DFT results

[r²SCAN] Y4N3(01-15) [R-3m]: surface formation energy = 1.25 J m⁻²
[r²SCAN] Na3U4O12 [Im-3], (100) surface: surface formation energy = 0.87 J m⁻²
[r²SCAN] ScMgNi(0001) [P-62m], no spin: surface formation energy = 1.20 J m⁻²
[r²SCAN] NaHf3N4 [P63/mmc]: mean atomic volume = 12.3 Å³/atom
[a fit to the RPA's screening (on r2SCAN's bands)] ZnSbO3 [R3]: range-separation parameter of the model dielectric function = 1.42 Å⁻¹
[r²SCAN] LaNiSb [P63/mmc]: magnetic moment per atom = 0.00 μ_B/atom
[r2SCAN+rVV10] Cs3Sb2I9 [P-3m1]: D_calc = 4.69 g/cm3, E_hull (compound itself excluded from the hull) = -46 meV per atom, cohesion energy = 2.53 eV per atom
[r2SCAN+rVV10] EuI3 [Cmcm]: E_exfol = 14.6 meV/Å², exfoliation energy without dispersion correction = 2.81 meV/Å²
[a search for surface states (r2SCAN)] MgMoN2 [P63/mmc] (remark: may differ on a face or cut of like energy): computed in-gap extent of unoccupied surface states below the bulk CBM = 1.05 eV, computed in-gap extent of occupied surface states above the bulk VBM = 0.00 eV, computed total in-gap energy width of surface states = 0.84 eV
[r²SCAN] Mg3TeO6 [P21/c]: mean atomic volume = 10.3 Å³/atom
[r²SCAN] Li2GeN2 [P21/c]: incompressibility = 89 GPa
[DD-r2SCANH with spin-orbit coupling] ferroelectric LiTaO3 [R3c]: computed band gap = 6.09 eV [measured: optical gap = 4.7 eV (near-stoichiometric ferroelectric LiTaO3, UV-visible-NIR absorption)]
[r²SCAN] KVOF4(12-1) [P21/c]: surface formation energy = 0.15 J m⁻²
[r2SCAN+rVV10] Ti6ON5(131) [C2/m]: vacuum work function = 2.65 eV
[r2SCAN+rVV10] ordered NaBr0.5Cl0.5 [R-3m]: rigidity modulus = 16 GPa, E = 40 GPa
[r²SCAN] CrFe3As4 [Pm]: rigidity modulus = 65 GPa, E = 151 GPa